DFT results

We ran DFT-LDA on a neutral Ta interstitial in Y2TaNbSi2 (space group P-4m2) (24-atom cell, from the pure elements) (remark: doubtful: it includes the strain energy of another functional's geometry) and found that its formation energy is 3.79 eV.
We ran HISS on a 2D sheet of ordered Hf0.5Ti0.5S2 (space group C2/m) (3 layers thick) and found that its calculated smallest direct gap is 1.574 eV.
When a Sb-on-S substitution (next to 3 In and 1 Mg) in In4MnMgS8 (space group R3m) (1 out of 16) is calculated with DFT (PBEsol) (remark: not the ground state), the density of states within about 0.4 eV of the Fermi level is 0.220 states/eV per atom, the spin polarisation near the Fermi level is 61.00 %, the net spin moment of the cell is 8.955 μB and the largest spin moment on one atom is 4.042 μB.
We ran HSE06 hybrid DFT on a (11-20) slab of ordered AlAs0.25Sb0.75 (space group P3m1) (d_slab = 6.4 Å) and found that its electron affinity is 4.33 eV.
When the (100) surface of SrAu2Ag2 (space group I4/mmm) (4.1 Å film) is calculated with DFT (PBEsol), the calculated band gap is 0.00 eV.
We ran HSE06 hybrid DFT on a (100) slab of SnAg2STe2 (space group Cmc21) (d_slab = 6.6 Å) and found that its calculated smallest direct gap is 1.751 eV.
When a neutral Y-on-La antisite (site 1 of 2) in La2YLuO6 (space group R3) (30-atom cell, from the pure elements) is calculated with BLYP (remark: doubtful: it includes the strain energy of another functional's geometry), the formation energy is -0.77 eV.
When Nb substituting for Hf (6-fold site) in Hf2TaS5Te (space group P3m1) (1 in 8) is calculated with rVV10, the density of states within about 0.4 eV of the Fermi level is 0.437 states/eV per atom.
When CdPd2Dy2 (space group P4/mbm) is calculated with PET-OMat-S (machine-learned potential), the volume is 22.3 Å³ per atom.
We ran DFT (PBEsol) on a Ni-on-Ag substitution in Cu4AgTi3 (space group Pmm2) (1 out of 4) and found that its density of states within about 0.4 eV of the Fermi level is 0.814 states/eV per atom.
When a (11-20) slab of Ni2IrSb6 (space group P-31m) (d_slab = 9.9 Å) is calculated with r2SCAN meta-GGA (remark: doubtful), the density of states within about 0.2 eV of the Fermi level is 0.463 states/eV per atom.
We ran r2SCAN+SOC on Mg substituting for Sb in BaAgSbSe3 (space group P21/m) (1 in 4) (remark: doubtful: it includes the strain energy of another functional's geometry) and found that its substitution energy is -2.09 eV.
We ran MS2 on a neutral vacancy on the Se sublattice in ordered MgSe0.5Te0.5 (space group R3m) (calculated in a cell of 52 atoms) and found that its calculated widest gap near the Fermi level is 2.004 eV and its calculated gap between filled and empty levels is 2.004 eV.
We ran DFT (PBEsol) on Al2GaB2As5 (space group R3m) and found that its elastic constant C33 is 203.9 GPa, its elastic constant C44 is 43.55 GPa, its Poisson's ratio (Hill average) is 0.248, its Vickers hardness (empirical estimate) is 7.875 GPa, its longitudinal speed of sound in a polycrystal is 5.847 km/s and its transverse speed of sound in a polycrystal is 3.385 km/s.
When VWS4 (space group P-3m1) is calculated with PBEsol+DMFT, the largest lasting moment of a d shell in the paramagnet is 0.524 μB and the largest instantaneous moment of a d shell is 1.825 μB.
We ran r2SCAN meta-GGA on the (001) surface of Pb2STe (space group C2/m) (7.2 Å film) and found that its electron affinity is 3.86 eV.
We ran SevenNet-0 (machine-learned potential) on a (110) slab of PdCo2Fe3 (space group P4/mmm) (d_slab = 5.8 Å) and found that its surface energy is 1.94 J/m².
When a (001) slab of PdTeI (space group P42/mmc) (d_slab = 5.6 Å) is calculated with HSE12, the density of states within about 0.2 eV of the Fermi level is 0.527 states/eV per atom.
We ran DFT-LDA on a (001) film of ScZrBi (about 8 Å thick (on the ordered crystal's own axes), with Li for the outermost Sc) and found that its density of states within about 0.2 eV of the Fermi level is 1.247 states/eV per atom.
When a neutral In-on-P antisite (site 4 of 4) in In7P4As2Sb (space group Cm) (42-site supercell, all Δμ = 0 relative to the elemental phases) is calculated with SevenNet-l3i5 (machine-learned potential), the formation energy is 1.44 eV.
When a (101) slab of Hg2SiTe4 (space group I-42m) (d_slab = 16.7 Å) is calculated with HSE06 hybrid DFT, the calculated band gap is 1.68 eV.
When Sn2Pb3Se2Te3 (space group C2/m) is calculated with r2SCAN meta-GGA, the lattice constant a is 14.84 Å, the lattice constant b is 4.478 Å, the lattice constant c is 10.94 Å, the density is 7.345 g/cm³, the mean distance to the nearest neighbour is 3.096 Å and the β of the conventional cell is 119.4 °.
We ran DFT (PBEsol) on a (100) slab of Fe7Mn (space group I4/mmm) (d_slab = 7.9 Å) and found that its mean distance to the nearest neighbour is 2.384 Å, its distance between the film's outermost nuclei is 5.894 Å and its shortest distance between two atoms is 2.376 Å.
We ran DFT (PBEsol) on a (001) slab of Mo4V (space group C2/m) (d_slab = 10.7 Å) and found that its work function is 3.96 eV.
When a Eu-on-Gd substitution in Ti2Gd2O7 (space group Fd-3m) (1 out of 8) is calculated with HSE06 hybrid DFT, the calculated gap between filled and empty levels is 3.272 eV, the net spin moment of the cell is 55 μB and the largest spin moment on one atom is 6.910 μB.
When ReSTe (space group P-1) is calculated with HSE06+D3, the lattice constant a is 6.638 Å, the lattice constant b is 6.803 Å, the lattice constant c is 6.869 Å, the density is 8.781 g/cm³, the mean distance to the nearest neighbour is 2.430 Å and the mean spacing of the layers is 6.510 Å.
We ran PET-OMat-S (machine-learned potential) on TlBeCl3 (space group C2/m) and found that its bulk modulus is 7 GPa.
We ran HSE06 hybrid DFT on a Te-on-S substitution (6-fold site) in InCuSrS3 (space group Cmcm) (1 out of 18) and found that its calculated widest gap near the Fermi level is 1.345 eV and its calculated gap between filled and empty levels is 1.345 eV.
When a neutral N vacancy (next to 1 Al and 3 Ga) in Ga5AlN4P2 (space group P3) (36-atom cell, from the pure elements) is calculated with MACE-MPA-0 (machine-learned potential), the formation energy is 2.51 eV.
We ran DFT (PBEsol) on a 2D sheet of CoAuF6 (space group P-1) (1-layer-thick film) and found that its ionization energy is 8.01 eV.
We ran HISS+SOC on a (100) slab of RbIO3 (space group Pmn21) (d_slab = 12.6 Å) and found that its calculated band gap is 5.13 eV. In experiments on bulk RbIO3 (R3m), the band gap is 4.0 eV (powder).
When Pt substituting for Cu in TiCu2Ga (space group Fm-3m) (1 in 16) is calculated with mBEEF, the density of states within about 0.4 eV of the Fermi level is 0.372 states/eV per atom.